| Formula | Space group | Case | Theory | Remark | Result | expt. |
|---|---|---|---|---|---|---|
| Bi2O2S | I4/mmm | (101) surface, 7.4 Å film | PBE | - | electron affinity χ 2.90 eV | - |
| bismuth arsenide (BiAs) | - | (100)-cut slab, approximately 11 Å thick, with Sb on the outermost As sites | r2SCAN | doubtful | density of states within about 0.2 eV of the Fermi energy 0.085 states/eV per atom | - |
| yttrium orthoniobate (YNbO₄) | P2₁, no. 4 | neutral V_Nb, periodic cell with 24 atoms | PBE | - | mean radial displacement of the defect's first coordination shell (positive outward) 0.302 angstrom; maximum host-atom displacement 0.884 angstrom | - |
| ordered TiNCl₀.₇₅Br₀.₂₅ | Fmm2, no. 42 | two-dimensional (2D) nanosheet, number of layers: 2 | r²SCAN+D3(BJ)-ATM | doubtful | ionization potential 6.80 eV | - |
| LuInO₃ | C2/m, no. 12 | (100) slab, film 11.7 angstroms in thickness | MACE-MPA-0 (machine-learned potential) | - | surface energy σ 0.93 J/m^2 | - |
| ordered Mg₀.₅Cd₀.₅S₀.₅Se₀.₅ | P3m1, no. 156 | neutral S_Se, periodic cell with 36 atoms | r2SCAN | - | mean radial displacement of the defect's first coordination shell (positive outward) -0.086 angstrom; maximum host-atom displacement 0.117 angstrom | - |
| orthorhombic platinum monosilicide | - | - | PET-OMat-S (machine-learned potential) | - | enthalpy of formation -0.67 eV atom⁻¹ | formation enthalpy -120 kJ/mol (298.15 K) |
| gold (Au) | Fm3̄m, no. 225 | (111) slab, film 9.5 angstroms in thickness | SevenNet-0 (machine-learned potential) | - | surface energy σ 0.72 J/m^2 | Au (Fm-3m): mean surface energy 1.4 J/m² (solid-vapor) |
| ordered In₀.₂₅Ga₀.₇₅N | P3m1, no. 156 | P_N (site 1 of 4), 1 out of 16 | r2SCAN | - | theoretical E_LUMO − E_HOMO 0.022 eV | - |
| HfZrTiGeO₈ | Pmmm, no. 47 | - | PBE | - | maximum zone-centre phonon frequency ω_max of the modelled cell 782.0 cm^-1; mh* (harmonic average over directions) 1.909 m₀; Voigt–Reuss–Hill shear modulus 103.2 GPa; Young's modulus E in the Hill approximation 265.1 GPa; Poisson's ratio (Hill) 0.284; polycrystalline longitudinal elastic wave velocity vl 7.439 km/s | - |
| Sr₂TiSnO₆ | I4/m, no. 87 | (100) slab, film 11.1 angstroms in thickness | LDA | - | theoretical minimum direct band gap 2.709 eV | - |
| HfSn₃S₈ | Cm, no. 8 | - | LDA | - | theoretical E_LUMO − E_HOMO 0.112 eV | - |
| ordered Sn₀.₂₅Ge₀.₇₅ | C2/m, no. 12 | - | r2SCAN | - | density of states within about 0.2 eV of the Fermi energy 0.053 states/eV per atom | - |
| BaSrCuO₃ | Pmmn, no. 59 | (100) slab, film 7.4 angstroms in thickness | r2SCAN | doubtful: it includes the strain energy of another functional's geometry | surface energy σ 1.12 J/m^2 | - |
| HfFeGe | P31m, no. 157 | - | PBEsol | - | density of states within about 0.4 eV of the Fermi energy 0.689 states/eV per atom | - |
| InGaAlAs₃ | Imm2, no. 44 | (010) slab, film 8.2 angstroms in thickness | PET-OMat-S (machine-learned potential) | - | surface energy σ 0.55 J/m^2 | - |
| chalcopyrite copper gallium ditelluride | I4̄2d, no. 122 | (110) slab, film 4.2 angstroms in thickness | PBEsol | - | electron affinity χ 3.80 eV | - |
| aurous bromide (AuBr) | P4₂/ncm, no. 138 | two-dimensional (2D) nanosheet, number of layers: 4 | revTPSS | - | ionization potential 5.29 eV | - |
| gamma-GaSe | R3m | sheet, 3 layers | PBE+D3(BJ) | - | ionization potential 5.32 eV | GaSe (phase not stated): ionisation energy 5.4 eV |
| Sc₃Ga₂AlN₆ | Cm, no. 8 | - | PBEsol | - | mh* (harmonic average over directions) 0.770 m₀ | - |
| W3CrMo2N6 | R3 | - | r2SCAN | - | volume 9.7 Å³ per atom | - |
| ordered Ga₀.₄Al₀.₆As | Cm, no. 8 | (112̄0) slab, film 8.0 angstroms in thickness | PBEsol | - | ionization potential 5.23 eV | - |
| iron sesquioxide (Fe₂O₃) | R3̄c, no. 167 | neutral V_O, oxygen-rich, 40 atoms/cell | PBEsol | - | energy of formation 3.43 eV | - |
| matlockite-type BaFCl | P4/nmm | (100) surface, 4.4 Å film | HSE06@PBE | - | theoretical minimum direct band gap 6.942 eV | - |
| CoAsP | P2₁, no. 4 | - | PBE | - | cell parameter a 5.753 angstrom; unit-cell edge length b 5.736 angstrom; unit cell dimension c 5.816 angstrom; density 6.304 g/cc; mean nearest-neighbor separation 2.273 angstrom; β (conventional cell) 115.2 ° | - |
| theta-aluminium oxide | - | (100) slab, film 11.6 angstroms in thickness | PBE+D3(BJ) | - | theoretical minimum direct band gap 4.447 eV | bulk Al2O3 (R-3c): band gap 8.8 eV |
| AuCuSn₂ | P3̄m1, no. 164 | (101̄0) slab, film 14.7 angstroms in thickness | PBEsol | - | mean nearest-neighbor separation 2.640 angstrom; separation of the film's two opposite outermost atomic planes 13.07 angstrom; shortest nearest-neighbor distance 2.593 angstrom | - |
| Fe₃Co₂Ni | Cmmm, no. 65 | (010) slab, film 17.5 angstroms in thickness | RPBE | - | electron work function 4.26 eV | - |
| LuScSi₂O₇ | C2, no. 5 | neutral V_O (site 3 of 4), 33-atom supercell, referenced to the pure elements | PBEsol | doubtful: it includes the strain energy of another functional's geometry | energy of formation 5.69 eV | - |
| ordered W₀.₅Mo₀.₅Te₂ | P3̄m1, no. 164 | Cl_Te (site 1 of 4), 1 out of 24 | rev-vdW-DF2 | - | cell parameter a 3.525 angstrom; unit cell dimension c 28.07 angstrom; average nearest-neighbor distance at the 3-coordinate dopant site 2.495 angstrom; relative change in mean atomic volume -0.929 % | - |
| PtSSe | P3̄m1, no. 164 | Br_S, 1 out of 8 | MACE-MPA-0 (machine-learned potential) | doubtful: it includes the strain energy of another functional's geometry | energy of substitution 0.10 eV | - |
| Cd₂ZnS₃ | C2, no. 5 | (100) slab, film 18.0 angstroms in thickness | PBE0@PBE | - | theoretical energy gap 3.32 eV | - |